{"compound": "W-Pt-Rh compound W6PtRh", "space_group": "#123", "system": "-2% axial strain in the [001] direction", "method": "PET-OMat-S (machine-learned potential)", "E(ε) − E(0) [meV per atom]": 2.005, "uniaxial tensile stress (negative in compression) [GPa]": -1.891}
{"compound": "Rh3P2 (rhodium phosphide)", "space_group": "#115", "method": "PBEsol", "near-Fermi-level density of states (DOS, window half-width ≈ 0.2 eV) [states/eV per atom]": 0.500}
{"compound": "Ni-Sn compound Ni4Sn", "space_group": "#166", "method": "PET-OMat-S (machine-learned potential)", "C44 [GPa]": 67.60, "ν_VRH": 0.377, "aggregate compressional wave velocity V_P [km/s]": 4.683, "transverse wave speed c_T in a polycrystalline solid [km/s]": 2.078, "Debye temperature from elastic wave velocities [K]": 293.6}
{"compound": "La3FeInS7 (lanthanum iron indium sulfide)", "space_group": "#173", "method": "LDA", "remark": "not the ground state", "highest spin moment of any atom [μB]": 3.381}
{"compound": "Hf2Se3 (hafnium selenide)", "space_group": "#12", "method": "PBEsol", "near-Fermi-level density of states (DOS, window half-width ≈ 0.2 eV) [states/eV per atom]": 0.416, "isotropic shear modulus μ (Hill approximation) [GPa]": 46.37, "E_VRH [GPa]": 115.6, "ν_VRH": 0.246, "aggregate compressional wave velocity V_P [km/s]": 3.884, "transverse wave speed c_T in a polycrystalline solid [km/s]": 2.254}
{"compound": "C12H6N2O2S2", "space_group": "#14", "system": "P = 4 GPa", "method": "r²SCAN+D3(BJ)", "remark": "doubtful", "hole effective mass m_h* harmonically averaged over directions [mₑ]": 2.595}
{"compound": "rocksalt InAs", "measured": "InAs (F-43m): volume = 27.79 Å³/atom (diffraction)", "method": "BLYP", "average volume per atom [Å3/atom]": 26}
{"compound": "Ba-Ru-Au compound Ba4RuAu", "space_group": "#12", "method": "r²SCAN", "average volume per atom [Å3/atom]": 45}
{"compound": "TiSb3P", "space_group": "#6", "system": "+1% axial strain in the [010] direction", "method": "r²SCAN", "d_max from P to its first coordination shell [Å]": 2.813, "average strain perpendicular to the loading direction [%]": -0.241}
{"compound": "Sc-Fe-Co compound Sc2FeCo", "space_group": "#123", "method": "LDA", "near-Fermi-level density of states (DOS, window half-width ≈ 0.2 eV) [states/eV per atom]": 1.008, "average electron speed at the Fermi level [10⁵ m/s]": 2.716, "spin polarisation in the vicinity of the Fermi level [%]": -51.26, "highest spin moment of any atom [μB]": 0.548}
{"compound": "La3Y2LuO9 (lanthanum yttrium lutetium oxide)", "space_group": "#156", "system": "-1.5% biaxial strain parallel to (10-10)", "method": "SG4", "remark": "doubtful", "hole effective mass m_h* harmonically averaged over directions [mₑ]": 3.892}
{"compound": "In2Al5P6As", "space_group": "#160", "system": "-0.75% biaxial strain parallel to (11-20)", "method": "HSE06", "theoretical band gap [eV]": 1.9}
{"compound": "PuIr3B2 (plutonium iridium boride)", "space_group": "#191", "system": "+1.6% biaxial strain parallel to (0001)", "method": "r²SCAN", "average volume per atom [Å3/atom]": 14}
{"compound": "Sr2ScNbO6 (strontium scandium niobium oxide)", "space_group": "#127", "method": "HSE06", "mass per unit volume [g/cc]": 5.160, "nearest-neighbor distance averaged over all atoms [Å]": 2.091, "a-axis length [Å]": 5.677, "c-axis length [Å]": 8.172}
{"compound": "Ni3Al", "space_group": "Cmmm", "method": "LDA", "near-Fermi-level density of states (DOS, window half-width ≈ 0.2 eV) [states/eV per atom]": 0.870}
{"compound": "CsRbAgBi", "space_group": "Ama2", "method": "r²SCAN", "theoretical min. direct gap [eV]": 1.123}
{"compound": "Mn3Co2IrSi6 (manganese cobalt iridium silicide)", "space_group": "#12", "method": "r²SCAN", "a-axis length [Å]": 7.971, "b-axis length [Å]": 5.547, "c-axis length [Å]": 6.193, "mass per unit volume [g/cc]": 8.180, "nearest-neighbor distance averaged over all atoms [Å]": 2.376, "conventional unit-cell parameter β [deg]": 107.4}
{"compound": "Eu4Sb2O", "space_group": "#139", "system": "+0.8% biaxial strain parallel to (001)", "method": "PBEsol", "net magnetization [μB per atom]": 4.0}
{"compound": "Hf-V-Cr-Mn compound Hf6VCrMn8", "space_group": "#139", "method": "PET-OMat-S (machine-learned potential)", "lowest zone-center optical phonon frequency (negative if imaginary) [1/cm]": 48.37}
{"compound": "Rb2TeBr2Cl2I2", "space_group": "C2/m", "system": "-4.5% uniaxial strain along [010], other dimensions held", "method": "PBEsol", "hole effective mass m_h* harmonically averaged over directions [mₑ]": 0.963, "E(ε) − E(0) [meV per atom]": 5.574, "uniaxial tensile stress (negative in compression) [GPa]": -0.975}
{"compound": "Pd-Co-Ir compound Pd4CoIr7", "space_group": "#5", "method": "MACE-MPA-0 (machine-learned potential)", "formation enthalpy [eV/atom]": 0.1}
{"compound": "PbHg4Se2Te3", "space_group": "I-4m2", "method": "PBEsol", "formation enthalpy [eV/atom]": -0.1}
{"compound": "Ta-W-Mo compound Ta6WMo", "space_group": "#47", "method": "r²SCAN", "mass per unit volume [g/cc]": 16.24, "nearest-neighbor distance averaged over all atoms [Å]": 2.809}
{"compound": "Si3GeSn2", "space_group": "#156", "system": "-3% biaxial (0001) strain at constant perpendicular cell length", "method": "AM05", "near-Fermi-level density of states (DOS, window half-width ≈ 0.4 eV) [states/eV per atom]": 0.187}